Calculated properties

CdS (R3m), at 4.5 GPa by PBEsol -> volume per atom 23.2 Å³/atom; vs experiment: CdS (F-43m) at ambient pressure: volume = 24.81 Å³/atom (diffraction)
Ni$_{3}$CoSn$_{3}$ (Cm, monoclinic) by PBEsol -> magnetic moment 0.21 μB per atom
MnVB$_{6}$ (Cm, monoclinic) by LDA -> density of states within about 0.2 eV of the Fermi energy 0.332 states/eV per atom, spin polarization around the Fermi energy 4.95 %, maximum local spin moment 0.732 μB
MoO$_{2}$ (molybdenum dioxide) (Fm$\bar{3}$m, cubic) by MACE-MPA-0 (machine-learned potential) -> volume per atom 10.7 Å³/atom; vs experiment: MoO2 (P21/c): volume = 10.83 Å³/atom (diffraction)
Zr$_{3}$Ta$_{5}$N$_{8}$ (Amm2, orthorhombic) by HSE06 -> ΔE$_{f}$ -1.38 eV/atom
ZnAl$_{2}$C (R$\bar{3}$m, rhombohedral) by PBEsol (remark: doubtful: the cell is unstable against strain in DFT) -> C11 220.6 GPa, C12 34.62 GPa, C13 17.32 GPa, C33 286.8 GPa, C44 -14.81 GPa
Li$_{2}$ZrBr$_{6}$ (P$\bar{3}$1m, trigonal) by HSE06+D3(BJ) -> computed band-gap energy 3.80 eV
Cs$_{2}$La$_{2}$TeSe$_{3}$ (P3m1, trigonal) by optPBE-vdW -> Debye temperature Θ$_{D}$ from the average sound velocity 180.6 K
Sc6Zn5In (Cmmm) by LDA -> ΔE$_{f}$ -0.43 eV/atom
ordered Cu$_{3}$Si$_{0.5}$Ge$_{0.5}$ (Pmm2, orthorhombic), -3% uniaxial strain along [100], other dimensions held by optB88-vdW -> density of states within about 0.2 eV of the Fermi energy 0.262 states/eV per atom
MgNbOsAl (F$\bar{4}$3m, cubic) by PBEsol+DMFT -> max. long-lived d moment (PM state) 0.048 μB, largest equal-time local magnetic moment of any d shell 1.711 μB
SrBaZrVO6 (F-43m) by PBEsol -> volume per atom 12.9 Å³/atom
Rb$_{3}$TaTe$_{4}$ (I$\bar{4}$3m, cubic), +1.2% biaxial strain in the (001) plane by MS1 -> CBM effective mass 0.87 m_e
K$_{2}$HfPoO$_{6}$ (Fm$\bar{3}$m, cubic) by HSE06 -> ΔE$_{f}$ -1.95 eV/atom
K$_{3}$Na$_{2}$AuO$_{2}$Te (P$\bar{4}$m2, tetragonal), +1% biaxial strain in the (001) plane by HSE06 -> CBM effective mass 1.00 m_e
Hf$_{4}$InC$_{2}$Sb (P$\bar{6}$m2, hexagonal), at 5 GPa by PBEsol -> volume per atom 16.6 Å³/atom
Nb4ZrFe5 (P4/mmm), at 6 GPa by r²SCAN+rVV10 -> density of states within about 0.2 eV of the Fermi energy 0.752 states/eV per atom, spin polarization around the Fermi energy 46.32 %, maximum local spin moment 1.690 μB
HfPtCuIn (F$\bar{4}$3m, cubic) by PET-OMat-S (machine-learned potential) -> volume per atom 17.3 Å³/atom
Ni$_{2}$Ag$_{3}$ (I4/mmm, tetragonal) by SevenNet-l3i5 (machine-learned potential) (remark: without LO-TO splitting) -> ω$_{max}$(Γ) 217 cm⁻¹
C4H3N3 (Pc), +4.5% uniaxial strain along [001], other dimensions held by rVV10 -> computed band-gap energy 4.12 eV
C$_{14}$H$_{4}$Te$_{12}$ (P2$_{1}$, monoclinic) by HSE06+D3 -> computed band-gap energy 1.31 eV
CoSnO$_{3}$ (cobalt metastannate) (R$\bar{3}$, rhombohedral), -3% uniaxial strain along [0001] by rigid-ion Morse (force field) -> elastic strain energy 6.233 meV/atom, σ (uniaxial, tension positive) -5.743 GPa
CaAg6Sn2 (P4/mmm) by rev-vdW-DF2 -> density of states within about 0.2 eV of the Fermi energy 0.300 states/eV per atom
HfAlGe (Cmcm), -1.5% biaxial strain in the (001) plane by LDA (VWN) -> density of states within about 0.2 eV of the Fermi energy 0.439 states/eV per atom